Calculated properties

tetragonal HfCl4 in I-42m, No. 121 | rVV10 | mean atomic volume: 30.1 Å³ per atom; vs observed: HfCl4 (P2/c): volume = 27.35 Å³/atom (diffraction)
hexagonal ScTiN in P-6m2, No. 187 | PBEsol | lowest optical phonon frequency at Γ (imaginary shown as negative): 88.14 cm⁻¹ | basal-plane ρe-ph at 300 K: 23.83 μΩ cm | c-axis electron-phonon resistivity at 300 K: 34.16 μΩ cm | EPC constant λ: 0.135 | mean free path le of conduction electrons at 300 K: 12.63 nm
Sr2MgAg in R3m | PET-OMat-S (machine-learned potential) | mean atomic volume: 38.9 Å³ per atom
rhombohedral TlNO3 in R3m, No. 160 | PBEsol | C33: 13.72 GPa | C44: 4.03 GPa | isotropic Poisson ratio (VRH): 0.369 | vL (polycrystal): 2.154 km/s | polycrystalline transverse sound velocity: 0.981 km/s | ΘD (elastic): 128.2 K